Computed values

At the PBE0@PBE level, ordered PbS₀.₅Se₀.₂₅Te₀.₂₅ (#25) (under 4 GPa pressure) (remark: doubtful: the k-points may have missed a band edge, or a crossing of bands) shows a calculated smallest valence-to-conduction band gap at the same k-point of 1.114 eV. According to r2SCAN meta-GGA, RuBC (P-6m2) (remark: not the ground state) has a total magnetic moment per atom of 0.5 μB per atom. At the DFT (PBEsol) level, InB₃Al₂N₆ (#8) shows an average electron effective mass of 0.42 mₑ. According to PET-OMat-S (machine-learned potential), TiYO3 (P3m1) (at 10 GPa) has a mean atomic volume of 11 Å³/atom. As measured, TiYO3 (Pnma) at ambient pressure has a volume of 11.55 Å³/atom (293 K, diffraction). According to BLYP, IrPtGeSi (#6) (remark: doubtful: it includes the strain energy of another functional's geometry) has a ΔH_f of -0.4 eV atom⁻¹. At the PET-OMat-S (machine-learned potential) level, CoPt₃Ni₂Cu₆ (#25) shows a ΔH_f of -0.1 eV atom⁻¹. According to DFT (PBEsol), SnGe (F-43m) has a mean atomic volume of 29 Å³/atom. According to DFT (PBE), C (Fd-3m) has a calculated band gap E_g of 4.2 eV. When it is measured, the band gap is 5.47 eV (diamond, 300 K). At the DFT-LDA level, Pb₃ZrTi₂O₉ (#6) (remark: doubtful) shows a hole effective mass (harmonic mean over directions) of 0.492 mₑ. According to DFT (PBE), δ-WN (#187) has an a-axis lattice constant of 2.867 Å, a c-axis lattice parameter of 2.914 Å, a ρ of 15.83 g cm⁻³, a nearest-neighbor distance averaged over all atoms of 2.205 Å, a shortest center-to-vertex distance in the N coordination polyhedron of 2.205 Å and a longest N bond length in the first coordination shell of 2.205 Å. Measurements on it find a = 2.9 Å (hP2) and a density of 15940 kg/m³, or 15.94 g/cm³ (hexagonal). At the r2SCAN meta-GGA level, a freestanding sheet of NbS₂ (under an in-plane biaxial strain of +3%) shows a vacuum work function of 6.3 eV. At the SevenNet-0 (machine-learned potential) level, CaNb₂O₆ (#225) shows a mean atomic volume of 14 Å³/atom. As measured, CaNb2O6 (Pbcn) has a volume of 12.41 Å³/atom (diffraction). According to HSE06 hybrid DFT, PbAs₂O₆ (#162) (under 2.5 GPa pressure) has a calculated smallest valence-to-conduction band gap at the same k-point of 4.090 eV. At the LAK level, GaAlNAs (#156) (remark: doubtful: it includes the strain energy of another functional's geometry) shows a ΔH_f of -0.4 eV atom⁻¹. At the r2SCAN meta-GGA level, ordered Ge₀.₅Si₀.₅O₂ (#5) shows a calculated band gap E_g of 5.0 eV. At the r2SCAN meta-GGA level, a freestanding sheet of BSb (under an in-plane biaxial strain of +3.6%) shows an electron affinity (EA) of 4.3 eV. According to DFT (PBEsol), CoNiAl2 (P4/mmm) (+2% biaxial strain in the (001) plane) has a total magnetic moment per atom of 0.1 μB per atom. At the SCAN level, Pt₂NCl (#115) (remark: doubtful: it includes the strain energy of another functional's geometry) shows a ΔH_f of 0.3 eV atom⁻¹. According to WC, MgCd3Se4 (Amm2) (on the lattice of MgCd3S4) has an average electron effective mass of 0.11 mₑ. At the DFT (PBE) level, IrPtCu₂Al₈ (#21) shows a mean atomic volume of 16 Å³/atom. According to DFT (PBEsol), ordered Ba₀.₅Ca₀.₅ZrO₃ (#123) (under 10 GPa pressure) has a calculated smallest valence-to-conduction band gap at the same k-point of 3.476 eV. At the HSE06 hybrid DFT level, HfZrCrN3 (P3m1) (-0.75% uniaxial strain along [1-100]) shows a total magnetic moment per atom of 0.0 μB per atom. According to DFT (PBE), Hf₃P₄ (#220) has an electronic density of states near the Fermi level (within about 0.4 eV) of 0.178 states/eV per atom. At the DFT (PBEsol) level, Ni₂GeO₄ (#227) ((001) plane strained biaxially by +0.75%) shows a mean atomic volume of 10 Å³/atom. According to DFT (PBE), KWN₂F (#123) has an electronic density of states near the Fermi level (within about 0.2 eV) of 0.317 states/eV per atom. According to DFT (PBE), LiCuAg₆O₄ (#5) ((010) plane strained biaxially by +2%) has a mean atomic volume of 15 Å³/atom. At the GFN1-xTB (tight binding) level, B₄N₃P (#25) (remark: without LO-TO splitting) shows a highest-frequency Γ mode without LO–TO splitting of 1498 1/cm. At the DFT (PBE) level, BeMn2Co5C2 (P4/mbm) shows a mean atomic volume of 9 Å³/atom. At the DFT (PBE) level, ordered MgSn₀.₇₅Si₀.₂₅N₂ (#156) shows a calculated band gap E_g of 0.0 eV. According to DFT (PBEsol), ordered Cd₀.₅Hg₀.₅Se (#115) (remark: without LO-TO splitting) has a highest-frequency Γ mode without LO–TO splitting of 181 1/cm. At the DFT (PBE) level, Pb2ZrSnO6 (I4mm) (+1% biaxial strain in the (001) plane) shows a strain along the (001) plane normal of -0.780 %. According to DFT (PBE), MgGeO₃ (#8) ([010], [100] shear strain component = +1.5%) has a nearest-neighbor distance averaged over all atoms of 1.846 Å, a shortest center-to-vertex distance in the O coordination polyhedron of 1.733 Å and a longest O bond length in the first coordination shell of 2.198 Å.